Calculated properties

Q: What does linear response in PBEsol give for La2SeCl2 (R-3m, No. 166)?
A: The λ is 0.35.

Q: What does linear response in PBEsol give for rock-salt scandium monosulfide?
A: The λ is 0.72.
Experiment gives ScS (Fm-3m) an electron–phonon coupling constant of 0.61 (rocksalt, ceramic, by McMillan's formula, specific heat with McMillan formula).

Task: estimate the linear response in r²SCAN result for Hf3BN2 (Cmcm, No. 63).
Answer: λ 0.55

Task: estimate the linear response in r²SCAN result for Ti3SiC2 (P63/mmc).
Answer: λ 0.37

Q: What does linear response in r²SCAN give for Ba2Pt (R-3m, No. 166)?
A: The λ is 0.129.

Q: What does linear response in r²SCAN give for CaLa2Ru6P6 (Immm, No. 71)?
A: The λ is 0.56.

Q: What does linear response in r²SCAN give for Ru3AlSi2 (Pmma, No. 51)?
A: The λ is 0.12.

Q: What does linear response in r²SCAN give for Y5Ge3 (P63/mcm)?
A: The λ is 0.28.

Task: estimate the linear response in r²SCAN result for MnP-type MoAs (Pnma).
Answer: λ 0.49

Q: What does linear response in r²SCAN give for La3Al11 (Immm)?
A: The λ is 0.27.

Task: estimate the linear response in r²SCAN result for SmAuAs2 (Pnma, No. 62).
Answer: λ 0.28

Task: estimate the linear response in r²SCAN result for MgTi3N4 (Pm-3m, No. 221) (spin-orbit: if heavy).
Answer: λ 0.50

Q: What does linear response in r²SCAN give for BaPdIn6 (P4/mmm)?
A: The λ is 0.38.

Task: estimate the linear response in r²SCAN result for Y6As5S (C2/m).
Answer: λ 0.15

Task: estimate the linear response in PBEsol result for spinel CuRh2S4 (Fd-3m).
Answer: λ 0.65

Q: What does linear response in r²SCAN give for La2MgIn8 (P4/mmm, No. 123)?
A: The λ is 0.607.

Task: estimate the linear response in r²SCAN result for Zr3Co3Ga (Cmcm).
Answer: λ 0.48

Q: What does linear response in r²SCAN give for CaAlGe2 (P-3m1)?
A: The λ is 0.13.

Task: estimate the linear response in r²SCAN result for Ti5N2 (C2/c, No. 15).
Answer: λ 0.35

Q: What does linear response in r²SCAN give for TcIn (I4/mmm, No. 139)?
A: The λ is 0.35.

Task: estimate the linear response in r²SCAN result for La2Rh2Zn (C2/c, No. 15).
Answer: λ 0.548

Q: What does linear response in r²SCAN give for Sc2InS (P63/mmc) (spin-orbit: if heavy)?
A: The λ is 0.34.

Q: What does linear response in r²SCAN give for Zr2Ni2Pd (Immm) (spin-orbit: if heavy)?
A: The λ is 0.72.

Q: What does linear response in PBEsol give for Ti2Mo2C3 (C2/m, No. 12)?
A: The λ is 0.30.